Compound & Symmetry & System & Functional & Result & experiment \\
\hline
tetragonal Ni$_{12}$AlP$_3$ & P4/mmm & - & r2SCAN+rVV10 & calculated E$_g$ 0.0 eV & - \\
cubic BaTiO3 & Pm-3m & at 4 GPa & rigid-ion Morse (force field) & V/N 13 Å³ per atom & BaTiO3 (Pm-3m) at ambient pressure: volume 12.89 Å³/atom (diffraction) \\